With DFT-LDA, we obtain for monoclinic ZnSr<sub>2</sub>O<sub>2</sub>Br<sub>2</sub> (No. 12) (ε<sub>biax</sub> = +1% in the (100) plane) a strain energy of 1.034 meV atom⁻¹ and an average in-plane normal stress (+ tensile, − compressive) of 0.797 GPa. Calculations on monoclinic Zn<sub>2</sub>Rb<sub>2</sub>OSe<sub>2</sub> (No. 12) (under uniaxial strain of -2% in the [100] direction) with DD-r²SCANH yield a calculated E<sub>gap</sub> of 4.01 eV. Calculations on tetragonal BaAgOH (No. 129) with HSE06 hybrid DFT yield a calculated E<sub>gap</sub> of 0.00 eV. With GGA-PBEsol, we obtain for orthorhombic ZnGeO<sub>3</sub> (No. 38) (under uniaxial strain of +1% in the [010] direction) a calculated direct band gap of 1.399 eV. Calculations on V5Au (Cmmm) with SOGGA11 yield a density of states N(E) averaged over approximately E<sub>F</sub> ± 0.2 eV of 1.167 states/eV per atom. With SG4, we obtain for tetragonal GaCu<sub>2</sub>CaGe (No. 107) a volume of 17.2 A^3/atom. With MS1, we obtain for rhombohedral HfBaS<sub>3</sub> (No. 167) a calculated direct band gap of 1.527 eV. Calculations on orthorhombic InP (No. 36) with PET-OMAD-S (machine-learned potential) yield a volume of 25.4 A^3/atom. Experiment gives InP (F-43m) a volume of 25.27 Å³/atom (diffraction). Calculations on rhombohedral Mn<sub>3</sub>CrTa<sub>2</sub> (No. 166) with PBEsol+SOC yield a magnetic moment per atom of 0.40 μB/atom. Calculations on hexagonal CuGdO<sub>2</sub> (No. 194) (ε<sub>biax</sub> = -1% in the (0001) plane) with DD-r²SCANH yield a calculated E<sub>gap</sub> of 4.22 eV. With GGA-PBEsol, we obtain for cubic In<sub>4</sub>ZnMgO<sub>8</sub> (No. 216) a bulk modulus K of 145 GPa. With SCAN, we obtain for tetragonal NiIrZrSi<sub>2</sub> (No. 119) (remark: doubtful: it includes the strain energy of another functional's geometry) a ΔH<sub>f</sub> of -0.94 eV per atom. Calculations on hexagonal InCa<sub>3</sub>AsO<sub>3</sub> (No. 194) with GGA-PBEsol (remark: without LO-TO splitting) yield a top zone-centre optical mode of 777 cm^-1. With GGA-PBEsol, we obtain for tetragonal Al<sub>2</sub>GeSe (No. 122) (under biaxial strain of +3% in the (001) plane, other dimensions fixed) a wavenumber of the lowest-lying optical phonon at the Brillouin zone centre (negative if imaginary) of 87.47 cm^-1. Calculations on CsCaLaBr6 (P312) with r²SCAN+SOC yield a volume of 44.1 A^3/atom. Calculations on tetragonal GeS<sub>2</sub> (No. 122) with HISS (remark: without LO-TO splitting) yield a top zone-centre optical mode of 430 cm^-1.